Simulation summary

At the EAM (force field) level, Co3PdPt (Imm2) shows a V/N of 12.7 A^3/atom.

At the PBEsol+U level, NiCaF6 (R-3) shows a V/N of 12.1 A^3/atom.

According to HSE06+D3(BJ), Cu2HfTe3 (P21/m) has a ΔH_f of -0.54 eV/atom.

At the PET-OMat-S (machine-learned potential) level, Ga12W (Im-3) shows a V/N of 17.7 A^3/atom.

At the PBEsol+DMFT level, Al5Cu3Ru (I-4m2) (under uniaxial strain of -2.4% in the [100] direction) shows a largest local d moment surviving at long times in the paramagnet of 0.235 Bohr magnetons, an instantaneous d-shell moment (maximum over sites) of 1.514 Bohr magnetons and a quasiparticle mass enhancement factor m*/m_b of 1.145.

At the GAM level, FeCaOS (P21) (using the CaFeOSe cell parameters) shows a computed band gap of 0.39 eV. In the lab, unstrained FeCaOS (polar hexagonal layered, CaZnOS type, P63mc) shows a band gap of 1.43 eV (powder, diffuse reflectance UV-visible spectroscopy).

According to OFR2, PdO2F (C2221) (+3% biaxial strain in the (010) plane, other dimensions held) has an average DOS within approximately ±0.2 eV of the Fermi level of 0.533 states/eV per atom.

According to rVV10, C4H5BrN2O (P-1) (3 GPa) has a lowest zone-centre optic mode frequency (negative when imaginary) of -58.51 cm^-1.

At the GGA-PBEsol level, Pd8Pt2Mn (C2/m) (spin-unpolarized) shows an average DOS within approximately ±0.4 eV of the Fermi level of 1.652 states/eV per atom and an energy difference ΔE with respect to the ferromagnetically initialised state of 1339 meV per Mn atom.

At the HSE06 hybrid DFT level, Sn4CdSe5 (I4/m) (3 GPa) shows a computed band gap of 0.19 eV.

At the HSE12s level, AuNb8 (I4/mmm) (+2% (001) biaxial strain) shows a computed band gap of 0.00 eV.

At the EAM (force field) level, MgTiAg4 (Cmmm) (+0.75% uniaxial strain along [100]) shows a strain energy of 0.201 meV/atom and a uniaxial stress (+ tensile, − compressive) of 0.482 GPa.

According to GGA-PBEsol, Au2V (Cmcm) (-1.5% (001) biaxial strain) has a magnetic moment per atom of 0.00 μB/atom.

At the GGA-PBEsol level, LuCaRbF6 (P-6) shows a V/N of 13.4 A^3/atom.

According to r2SCAN meta-GGA, Sn6Si3C (I-4m2) has a V/N of 26.1 A^3/atom.

According to HSE06 hybrid DFT, Al5Cu6Nb (Cmmm) has an average DOS within approximately ±0.4 eV of the Fermi level of 0.294 states/eV per atom.

At the HISS level, Ir3Co (I4/mmm) (using the CoPt3 cell parameters) shows a computed band gap of 0.00 eV.

At the PET-MAD-S 1.6 (machine-learned potential) level, Ag4Mg2CaSr (Pmm2) (-1.2% (010) biaxial strain) shows a strain energy of 1.429 meV/atom and an average in-plane normal stress (+ tensile, − compressive) of -0.755 GPa.

At the r2SCAN meta-GGA level, SnSi2O6 (C222) (-1.2% (001) biaxial strain) shows an electron band mass of 0.62 m_e.

At the HISS level, MoRu (Pm-3m) shows a magnetic moment per atom of 0.89 μB/atom.

According to r2SCAN meta-GGA, VNiO4 (C2/m) (under uniaxial strain of -1.5% in the [010] direction) has a magnetic moment per atom of 0.17 μB/atom.

According to r²SCAN+rVV10, InB3N2P2 (Pmm2) has a V/N of 14.1 A^3/atom.

According to GGA-PBEsol, CuMnO2 (P-1) (-1% biaxial strain in the (001) plane) has a magnetic moment per atom of 0.00 μB/atom.

At the HSE06 hybrid DFT level, ordered ZnS0.75Te0.25 (R3m) (2 GPa) shows a (V − V_0)/V_0 of -2.548 %.

According to rev-vdW-DF2, Ge3Bi2Se3Te3 (R3m) has a ΔH_f of -0.22 eV/atom.

According to DFT-LDA, CdPbSeTe (P-4m2) has an electron band mass of 0.25 m_e.

At the r2SCAN meta-GGA level, In4CoPd (P4/mmm) shows an average DOS within approximately ±0.2 eV of the Fermi level of 0.576 states/eV per atom.

According to r2SCAN meta-GGA, MnTiAs (P-62m) (remark: doubtful) has a V/N of 15.0 A^3/atom.

At the r2SCAN meta-GGA level, MoNbO5 (Amm2) (2 GPa) shows a V/N of 13.4 A^3/atom.

At the HSE06 hybrid DFT level, Mg6SeS2Te3 (P31m) (+0.5% (0001) biaxial strain) shows a computed lowest direct bandgap of 2.475 eV, a hole effective mass m_h* harmonically averaged over directions of 0.488 m_e, a strain energy of 0.326 meV/atom and an average in-plane normal stress (+ tensile, − compressive) of 0.378 GPa.

According to r²SCAN+D3(BJ), AlGa7TeSe7 (P3m1) has a V/N of 25.2 A^3/atom.

According to OFR2, MoBaAsO6 (P-31m) (remark: doubtful: it includes the strain energy of another functional's geometry) has a ΔH_f of -2.02 eV/atom.